Experiment gives SiO2 (amorphous, fused silica) at ambient pressure a band gap of 9.0 eV (298 K).
Task: estimate the HSE06@PBE result for beta-cristobalite silica (I-42d, No. 122) (under 5 GPa pressure).
Answer: calculated band gap 8.14 eV

Q: What does LDA give for TaWN2 (P-6m2)?
A: The mean density of states in a window of roughly ±0.2 eV centred on EF is 0.402 states/eV per atom and the mean Fermi speed is 5.762 10⁵ m/s.

Task: estimate the GLLB-SC result for Al3B5N8 (Cm, No. 8) (-2% uniaxial strain parallel to [100]).
Answer: calculated band gap 5.39 eV

Experiment gives NbN (Fm-3m) a C11 of 608 GPa (295 K, neutron scattering).
Task: estimate the PBEsol result for delta-niobium nitride (remark: doubtful).
Answer: single-crystal elastic constant C11 714.9 GPa

Task: estimate the PBEsol result for marcasite ruthenium diphosphide (+1% uniaxial strain parallel to [100]).
Answer: wavenumber of the lowest-lying optical phonon at the Brillouin zone centre (negative if imaginary) 188.9 1/cm

Q: What does SevenNet-0 (machine-learned potential) give for HfZrW2Cr2 (Imm2)?
A: The polycrystalline shear modulus in the Voigt-Reuss-Hill approximation is 42.36 GPa, the Young's modulus (Voigt–Reuss–Hill average) is 118.6 GPa, the Poisson's ratio (Voigt–Reuss–Hill average) is 0.400, the longitudinal sound speed in the polycrystalline material is 4.580 km s⁻¹, the shear sound speed (polycrystalline) is 1.869 km s⁻¹ and the Debye temperature ΘD from the average sound velocity is 245.3 K.

When WO3 (P21/c) is measured, the volume is 13.22 Å³/atom (diffraction).
Q: What does PBE give for tungsten trioxide (WO3) (Pbca, No. 61)?
A: The V/N is 14.3 Å³ per atom.

Q: What does PET-OMAD-S (machine-learned potential) give for GeSb2S4 (I-4m2, No. 119)?
A: The ΔEf is -0.20 eV per atom.

Q: What does rev-vdW-DF2 give for GeZnSSe (P-6m2, No. 187) (under 3 GPa pressure)?
A: The length of lattice vector a is 3.753 Å, the unit-cell parameter c is 15.79 Å, the density is 4.293 g/cm3, the mean nearest-neighbour distance is 2.394 Å, the d_min(Zn–first shell) is 2.209 Å and the longest Zn–neighbour distance in the first coordination sphere is 2.209 Å.

Task: estimate the PBE result for RbK2Mn2F7 (I4/mmm, No. 139) (+0.5% equibiaxial strain in (001)) (remark: not the ground state).
Answer: wavenumber of the lowest-lying optical phonon at the Brillouin zone centre (negative if imaginary) 57.91 1/cm

Task: estimate the PBE result for Ta2NbN3 (P-62m, No. 189) ((0001) biaxial strain, ε∥ = -1.5%, ε⊥ = 0).
Answer: mean nearest-neighbour distance 2.212 Å, d_min(Ta–first shell) 2.209 Å and longest Ta–neighbour distance in the first coordination sphere 2.218 Å

Task: estimate the PBEsol result for Ru2AsS (Pmm2) (at 15 GPa).
Answer: mean density of states in a window of roughly ±0.2 eV centred on EF 0.564 states/eV per atom and mean Fermi speed 3.660 10⁵ m/s

Q: What does PET-OMat-S (machine-learned potential) give for half-Heusler ScPtSb (F-43m, No. 216) (remark: without LO-TO splitting)?
A: The ω_max(Γ) is 217 1/cm.

Task: estimate the r2SCAN+D3(BJ) result for In2GaAlSb4 (Pmm2, No. 25).
Answer: polycrystalline shear modulus in the Voigt-Reuss-Hill approximation 27.15 GPa, Young's modulus (Voigt–Reuss–Hill average) 69.24 GPa, Poisson's ratio (Voigt–Reuss–Hill average) 0.275, Vickers hardness (empirical model) 4.100 GPa and longitudinal sound speed in the polycrystalline material 4.047 km s⁻¹

Task: estimate the LDA result for TiVI6 (P-31m, No. 162) (+0.5% uniaxial strain parallel to [0001]).
Answer: mean density of states in a window of roughly ±0.2 eV centred on EF 0.742 states/eV per atom, degree of spin polarisation around EF 66.00 % and largest local spin magnetic moment μ_spin 1.997 μB

Task: estimate the PBEsol result for Ga2AlN3 (P3m1, No. 156) (-1% equibiaxial strain in (11-20)).
Answer: V/N 10.9 Å³ per atom

Task: estimate the SevenNet-l3i5 (machine-learned potential) result for ZrGe3O8 (Cm, No. 8).
Answer: V/N 11.9 Å³ per atom

Task: estimate the PBEsol result for NiIn2SnO6 (P-6m2, No. 187) (+2.4% equibiaxial strain in (0001)).
Answer: V/N 12.7 Å³ per atom

Task: estimate the PBE result for ordered In1.5Ga0.5S3 (R3, No. 146) (+0.75% uniaxial strain parallel to [11-20]).
Answer: E_strain 0.261 meV/atom and uniaxial stress (+ tensile, − compressive) 0.543 GPa

Task: estimate the PBE+D3(BJ) result for ZrSnS2Se2 (P3m1, No. 156) (-1% uniaxial strain parallel to [1-100]).
Answer: orientationally averaged effective hole mass (harmonic average) 0.303 m0, E_strain 0.853 meV/atom and uniaxial stress (+ tensile, − compressive) -1.126 GPa

Task: estimate the PET-OMAD-S (machine-learned potential) result for Sn2GePb (P3m1, No. 156) (remark: without LO-TO splitting).
Answer: ω_max(Γ) 198 1/cm

Experimentally, LiGaO2 (Pna21) has a volume of 10.75 Å³/atom (diffraction).
Task: estimate the LDA result for lithium gallate (LiGaO2) (P4/mmm, No. 123).
Answer: V/N 8.0 Å³ per atom

Q: What does LDA give for ordered ZnS0.5Se0.5 (R3m, No. 160)?
A: The calculated minimum direct band gap is 1.280 eV.

Q: What does PET-OMat-S+D3(BJ) (machine-learned potential) give for Zr3Ge3Si6N16 (P1, No. 1)?
A: The ΔEf is -0.97 eV per atom.

Task: estimate the PBEsol result for Li2PtO2 (Immm, No. 71).
Answer: bulk modulus B 99 GPa

Task: estimate the vdW-DF-C09 result for TaNbSb2O10 (Pm) (+1.2% biaxial strain in the (001) plane).
Answer: effective mass of electrons 0.39 m0

Q: What does PBE give for In4NP2As (R3m, No. 160)?
A: The bulk modulus B is 61 GPa.

Q: What does PBEsol give for WAsBi (Pmn21)?
A: The mean density of states in a window of roughly ±0.2 eV centred on EF is 0.550 states/eV per atom.

Task: estimate the PBEsol result for Ge4Sb2BrI (Cm, No. 8).
Answer: density 5.819 g/cm3, mean nearest-neighbour distance 2.829 Å, length of lattice vector a 14.17 Å, b-axis lattice constant 4.141 Å, unit-cell parameter c 7.329 Å and lattice parameter β (conventional cell) 100.5 °

Task: estimate the SevenNet-l3i5 (machine-learned potential) result for CdAuAlO4 (R3m, No. 160).
Answer: wavenumber of the lowest-lying optical phonon at the Brillouin zone centre (negative if imaginary) -190.3 1/cm

Task: estimate the AM05 result for KCdSb (P4/nmm, No. 129) (-0.75% uniaxial strain parallel to [110]) (remark: without LO-TO splitting).
Answer: ω_max(Γ) 143 1/cm

Task: estimate the HSE06@PBE result for calcite-type strontium carbonate (+3% uniaxial deformation along [1-100], cell otherwise fixed).
Answer: calculated minimum direct band gap 6.553 eV